Computed values

Compound & Space group & Case & Method & Remark & Theoretical band gap [eV] & experimental value \\
\hline
Ba2SeO5 & Pnma & - & r2SCAN meta-GGA & - & 3.31 & - \\
RbCu2Br3 & Cmcm & - & HSE06 hybrid DFT & - & 3.40 & - \\
stannite-type GaZn2CuS4 & - & - & HSE06 hybrid DFT & - & 2.64 & - \\
Ga2S3 & R-3c & - & GW (G0W0@r²SCAN) & - & 1.61 & Ga2S3 (monoclinic, Cc): band gap 3.05 eV (single crystal, 300 K, thermoreflectance) \\
SbSOF9 & Pnma & - & HSE06 hybrid DFT & - & 7.22 & - \\
HgCd2Te2Se & Cmc21 & - & G0W0 with spin-orbit coupling & - & 0.85 & - \\
BiAgCa & P6_3mc & - & HSE06 hybrid DFT & without spin-orbit coupling & 0.13 & - \\
Sr3As4 & Fdd2 & - & r²SCAN+rVV10 & - & 0.83 & - \\
K2Ca4Si8O21 & P-1 & - & HSE06 hybrid DFT & - & 6.39 & - \\
Li2SO4·H2O & P2_1 & - & HSE06 hybrid DFT & - & 7.81 & - \\
In2Zn2O5 & R3m & - & DD-RSH-CAM with spin-orbit coupling & - & 3.53 & In2Zn2O5 (phase not stated): band gap 2.9 eV (3.6e+20 carriers per cm³) \\
Ta4Li2O11 & R-3c & - & HSE06 hybrid DFT & - & 5.02 & - \\
Y6SbP4 & Cmcm & - & r2SCAN meta-GGA & - & 0.00 & - \\
Pt3LaSi & P4mm & - & r2SCAN meta-GGA & - & 0.00 & band gap 0 eV (a metal, no gap) \\
Sr3CdO4 & Pm-3m & - & r2SCAN meta-GGA & - & 1.12 & - \\
Au3BaSb & P4/nmm & - & r2SCAN meta-GGA & - & 0.00 & - \\
MoHfO4 & Cmmm & - & r²SCAN0 & - & 2.52 & - \\
MnZn4Te4Se & I-4 & - & HSE06 hybrid DFT & - & 2.44 & - \\
C15 Ru2La & - & NM calculation & r2SCAN meta-GGA & - & 0.00 & Ru2La (Fd-3m): band gap 0 eV (a metal, no gap) \\
UBaSi2O8 & Cmcm & - & HSE06 hybrid DFT & - & 4.62 & - \\
Ag2Ga2Te3Se & C2 & - & HSE06+D3 & - & 1.38 & - \\
PdMgTe & F-43m & - & HSE06 hybrid DFT & - & 0.00 & - \\
Ag4Sb2O5 & Pnna & - & HSE06 hybrid DFT & - & 2.82 & - \\
NaBS2 & R-3c & - & HSE06 hybrid DFT & - & 3.40 & - \\
karrooite (MgTi2O5) & Cmcm & - & HSE06 hybrid DFT & - & 4.48 & band gap 3.6 eV (298 K) \\
C6H8O2N3Cl & P2_1/c & - & GW (G0W0@r²SCAN) & - & 5.00 & - \\
K2GeTeO6 & Imma & - & r2SCAN meta-GGA & - & 1.22 & - \\
Ti2CdMgO6 & R3 & - & HSE06 hybrid DFT & - & 4.84 & - \\
TiHoO3Cl & C2/m & - & HSE06 hybrid DFT & 4f levels left out & 4.75 & - \\
GaFe3Ta2 & P6_3/mmc & - & r2SCAN meta-GGA & - & 0.00 & - \\
Zn4Cu2Sr9O14 & C2/m & - & HSE06 hybrid DFT & - & 3.60 & - \\
InBi3S6 & P2_1/m & - & HSE06 hybrid DFT & - & 1.84 & - \\